Simulation summary

Cs2IrCl4Br2 (I4/mmm), (100) surface, 3.7 Å film by r²SCAN → largest spin moment on one atom 0.616 μB
PbFCl-type NdSF (001) surface, 13.6 Å slab by HSE → largest spin moment on one atom 2.841 μB
MnPd2Ga, (100) film, about 8 Å thick ({110} on the underlying tetragonal axes), with Cd for the outermost Ga by GGA-PBEsol → largest spin moment on one atom 4.088 μB
monoclinic Rb2FeI4 (P2_1) by r²SCAN → largest spin moment on one atom 3.511 μB
tetragonal KVH2Cl2 (P4/mmm) by HSE → largest spin moment on one atom 1.888 μB
breathing pyrochlore CuInCr4S8 by r²SCAN → largest spin moment on one atom 2.912 μB; vs experiment: ordered moment 2.54 μB (A-site ordered spinel (breathing pyrochlore), for Cr, 2 K, powder neutron diffraction)
orthorhombic VAl4O7 (Cmcm) by r²SCAN+D3(BJ) → largest spin moment on one atom 2.393 μB
monoclinic Ca2CrNbO6 (P2_1/c) by HSE12 (remark: not the ground state) → largest spin moment on one atom 2.591 μB
monoclinic Co2TeO3Cl2 (P2_1/m), 2D sheet, 2-layer stack by r²SCAN+rVV10 → largest spin moment on one atom 2.588 μB
FeNi2O4 (Fd-3m) by HSE (remark: doubtful) → largest spin moment on one atom 4.029 μB
thortveitite-type manganese pyroarsenate (110) surface, 10.4 Å slab by PBEsol+SOC (remark: not the ground state) → largest spin moment on one atom 4.502 μB, largest orbital moment on one atom, in size 0.001 μB
triclinic Cs3MnO3 (P1) by TASK → largest spin moment on one atom 3.679 μB
rhombohedral RbGdO2 (R-3m) by PBEsol+SOC → largest spin moment on one atom 6.730 μB, largest orbital moment on one atom, in size 0.020 μB
Pb2RuBiO6, (001)-oriented film, ca. 8 Å thick, in the ordered crystal's own setting, outermost Pb sites occupied by Sr by HSE → largest spin moment on one atom 1.659 μB
tetragonal KNaGdTaO5 (100) surface (P4/nmm), 8.5 Å slab by r²SCAN → largest spin moment on one atom 6.939 μB
tetragonal Sr8AuAs5 (I-4), La_Sr defect (site 2 of 2), substitution level 1/16 by r²SCAN0 (remark: doubtful: the result may have an error that comes from the set-up or the analysis) → largest spin moment on one atom 0.117 μB